SevenNet-0 (machine-learned potential) gives calcium nitride fluoride in P-3m1, No. 164 a cell volume per atom of 16.1 Å3/atom.
DFT (PBEsol) gives dipotassium disulfide in P63/mmc, No. 194 (remark: without LO-TO splitting) a top zone-centre optical mode of 455 cm^-1.
DFT (PBE) gives ScSn2TaO6 in Pmm2, No. 25 (lattice fixed to that of ScPb2TaO6) a CBM effective mass of 0.35 mₑ.
HSE06 hybrid DFT gives BaCaTi2O6 in Amm2, No. 38 a theoretical smallest valence-to-conduction band gap at the same k-point of 4.072 eV.
DFT (PBEsol) gives CaZn2PSb in P2/m, No. 10 (lattice fixed to that of CaZn2PAs) a density of electronic states g(E) within roughly 0.2 eV on either side of the Fermi level of 0.310 states/eV per atom.
GLLB-SC predicts that CdBe5Se6 in P3m1, No. 156 has a CBM effective mass of 0.42 mₑ.
DFT (PBE) predicts that ScBiAl2O6 in R3, No. 146 ((0001)-plane biaxial strain: +2%) has a directionally averaged hole effective mass (harmonic mean) of 1.706 mₑ, an energy relative to the unstrained structure of 10.33 meV atom⁻¹ and a half-trace of the in-plane stress tensor (compression negative) of 7.824 GPa.
MACE-MPA-0 (machine-learned potential) predicts that CdSn2Se2Te in Imm2, No. 44 (remark: without LO-TO splitting) has a top zone-centre optical mode of 128 cm^-1.
MACE-MPA-0 (machine-learned potential) predicts that GaNbC2 in P63mc, No. 186 ((11-20) in-plane biaxial strain of +3%, no out-of-plane cell relaxation) (remark: doubtful: it relaxed to a cell whose proportions differ from the given one's by over 8%) has an energy relative to the unstrained structure of 23.43 meV atom⁻¹ and a half-trace of the in-plane stress tensor (compression negative) of 9.263 GPa.
DFT (PBE) gives GeSi5N8 in Pm, No. 6 (+1.6% [100] uniaxial strain) a length of lattice vector a of 7.841 angstrom, a lattice constant b of 2.950 angstrom, a cell length c of 7.734 angstrom, a calculated density of 3.498 g/cm^3, an avg. NN distance rNN of 1.753 angstrom and a minimum first-shell distance around Si of 1.725 angstrom.
PBE+D3(BJ) predicts that NiTa2P3F3 in Cm, No. 8 has a theoretical smallest valence-to-conduction band gap at the same k-point of 0.333 eV.
B3LYP gives CdHgSeTe in I-4m2 (remark: doubtful: the run may have ended in a false, metastable or unconverged electronic or spin state) a theoretical VBM–CBM gap of 0.38 eV.
DFT-LDA gives GeSb2S4 in R3m, No. 160 ((0001)-plane biaxial strain: -0.75%) a cell volume per atom of 21.5 Å3/atom.
optB88-vdW predicts that silica in Pna21, No. 33 has a theoretical VBM–CBM gap of 5.48 eV. When SiO2 (quartz, P3121) is measured, the band gap is 9.0 eV (approximate).
DFT (PBEsol) gives SrTiO3 in Imma a cell volume per atom of 11.8 Å3/atom. Experiment gives SrTiO3 (Pm-3m) a volume of 11.91 Å³/atom (diffraction).
PBE+D3(BJ) predicts that GaScCl6 in R3, No. 146 has a formation energy per atom of -1.74 eV/atom.
DFT (PBEsol) gives ZrNb4TaN6 in P3m1, No. 156 a cell volume per atom of 10.7 Å3/atom.
r2SCAN meta-GGA predicts that Ba3ZrTi2O9 in Pmm2, No. 25 (-2% [001] uniaxial strain) (remark: doubtful) has a directionally averaged hole effective mass (harmonic mean) of 1.315 mₑ.
DFT (PBE) gives GeGaSbTe4 in I-4m2, No. 119 a cell volume per atom of 30.7 Å3/atom.
DFT (PBEsol) predicts that double perovskite Cs2CuBiCl6 in Fm-3m (at 4 GPa) has a directionally averaged hole effective mass (harmonic mean) of 0.380 mₑ.
SCAN gives vanadium oxytrifluoride in P-421m, No. 113 (remark: doubtful: it includes the strain energy of another functional's geometry) a formation energy per atom of -2.85 eV/atom.
DFT (PBEsol) predicts that BTaC2 in P63mc, No. 186 has a calculated density of 8.710 g/cm^3, an avg. NN distance rNN of 1.773 angstrom, a length of lattice vector a of 3.111 angstrom, a cell length c of 9.817 angstrom and a mean Ta-site bond distance (CN = 4) of 2.021 angstrom.
DFT (PBEsol) predicts that zinc phosphide in Pn-3m, No. 224 has a cell volume per atom of 17.8 Å3/atom. In experiments on Zn3P2 (P42/nmc), the volume is 18.59 Å³/atom (diffraction).
DFT (PBE) gives Ge2Sn3O10 in Cmmm, No. 65 a calculated density of 6.421 g/cm^3, an avg. NN distance rNN of 1.963 angstrom, a length of lattice vector a of 6.619 angstrom, a lattice constant b of 6.662 angstrom, a cell length c of 15.52 angstrom and a mean Ge-site bond distance (CN = 6) of 1.939 angstrom.
PBE+D3(BJ) gives HfZrPtSe6 in P3m1, No. 156 a density of electronic states g(E) within roughly 0.2 eV on either side of the Fermi level of 0.131 states/eV per atom.
DFT (PBE) gives Hf2Ti2AlN3 in P63/mmc, No. 194 ((0001)-plane biaxial strain: +1%) a density of electronic states g(E) within roughly 0.4 eV on either side of the Fermi level of 0.308 states/eV per atom, an energy relative to the unstrained structure of 2.877 meV atom⁻¹ and a half-trace of the in-plane stress tensor (compression negative) of 3.583 GPa.
r2SCAN meta-GGA predicts that alpha-WB in I41/amd (-3% uniaxial strain along [110], other dimensions held) (remark: doubtful: the average over energy may be far from the value at the Fermi level itself, and can even change the other way) has a density of electronic states g(E) within roughly 0.2 eV on either side of the Fermi level of 0.276 states/eV per atom.
PBE+D3(BJ) gives W2S3Se in P3m1, No. 156 (under 1.5 GPa) a theoretical VBM–CBM gap of 0.73 eV.
HSE06 hybrid DFT gives cubic diamond (carbon) a theoretical smallest valence-to-conduction band gap at the same k-point of 7.024 eV. As measured, it has a smallest direct gap of 7.2 eV (diamond, 298 K).
DFT (PBE) predicts that zirconium silicate in F-43m, No. 216 (remark: without LO-TO splitting) has a top zone-centre optical mode of 1034 cm^-1. In experiments on ZrSiO4 (zircon, tetragonal, I41/amd), the highest zone-centre phonon is 1008 cm⁻¹ (Raman spectroscopy).
DFT (PBEsol) gives LaYCo4Au4As4 in Pm a density of electronic states g(E) within roughly 0.4 eV on either side of the Fermi level of 0.763 states/eV per atom, a spin polarization P close to the Fermi level of -15.51 % and a maximum local spin moment of 0.499 μB.
rev-vdW-DF2 predicts that WMoTe4 in P-6m2 (+0.8% biaxial strain in the (0001) plane) has an energy relative to the unstrained structure of 1.367 meV atom⁻¹ and a half-trace of the in-plane stress tensor (compression negative) of 1.184 GPa.